Computed values

compound & space group & case & functional & remark & result & experiment \\
\hline
Li3Sr2CrN4 & C2/c & - & DFT (r2SCAN) & - & net magnetic moment 0.00 μB/atom & - \\
Cr$_2$WN$_4$ & Fd$\bar{3}$m & - & DFT (r2SCAN) & - & volume 10.5 Å³/atom & - \\
Tm$_2$Au & P$\bar{6}$2m & - & a learned potential, on a structure that the potential relaxed and DFT didn't & - & volume by a learned potential, on a structure that it relaxed and DFT didn't 24.73 Å³ per atom; formation energy by a learned potential, on a structure that it relaxed and DFT didn't -0.564 eV per atom; energy above rivals by a learned potential, on a structure that it relaxed and DFT didn't 59 meV per atom & - \\
NaPrTe$_2$ & R$\bar{3}$m & - & DFT-PBE & 4f levels left out & calculated least direct gap 1.98 eV & - \\
NaBeN & P6$_3$/mmc & - & r²SCAN+rVV10 & - & density 2.59 g/cm³; energy above competing phases 67 meV/atom; cohesive energy 3.98 eV/atom & - \\
(Se$_5$S$_3$)(Br$_2$)$_2$ & Cm & - & r²SCAN+D4 & - & formation energy 0.01 eV/atom & - \\
NbMoS$_2$Br$_2$ & Imm2 & no spin & r²SCAN+rVV10 & - & volume 21.5 Å³/atom & - \\
KSrCo$_2$O$_4$ & I$\bar{4}$ & - & r²SCAN+U & - & net magnetic moment 0.12 μB/atom & - \\
γ-copper(I) bromide & - & - & hybrid DFT (HSE06) & - & calculated band gap 2.19 eV & optical gap 2.97 eV (the lowest exciton, extrapolated to 0 K) \\
WOCl$_2$ (tungsten oxydichloride) & C2/m & no spin & r²SCAN+rVV10 & - & density 5.94 g/cm³; cohesive energy 4.99 eV/atom; states at Fermi level 0.256 per eV per atom & WOCl2 (monoclinic): density 5.92 g/cm³ \\
VCo$_5$Pt$_2$ & Amm2 & compare: mixture & DFT (LDA) & - & volume in LDA 11.43 Å³ per atom; formation energy in LDA -0.201 eV per atom; largest moment on an atom in LDA 1.64 μB & - \\
NiPS & P2$_1$ & - & DFT (r2SCAN) & - & volume 15.6 Å³/atom & NiPS (P213): volume 14.16 Å³/atom (diffraction) \\